Simulation summary

VO2 (No. 87)
functional: r²SCAN+U
bulk modulus: 148 GPa
experimental value: VO2 (monoclinic M1, P21/c): bulk modulus = 194 GPa (single crystal, 300 K, single-crystal XRD equation of state)

LaCuSi (No. 194)
functional: r²SCAN
bulk modulus: 87 GPa

YBiAsI3 (No. 143)
functional: r²SCAN+rVV10
bulk modulus: 13 GPa

Dy3InSe6 (No. 58)
functional: r²SCAN
bulk modulus: 73 GPa

NH4KC2O4·H2O (No. 2)
functional: r²SCAN+rVV10
bulk modulus: 26 GPa

Nb2S3 (No. 187)
functional: r²SCAN
bulk modulus: 49 GPa

GaAl3N4 (No. 121)
functional: r²SCAN
bulk modulus: 207 GPa

LuScTi4Ni8Pd10 (P4mm)
functional: r²SCAN
bulk modulus: 185 GPa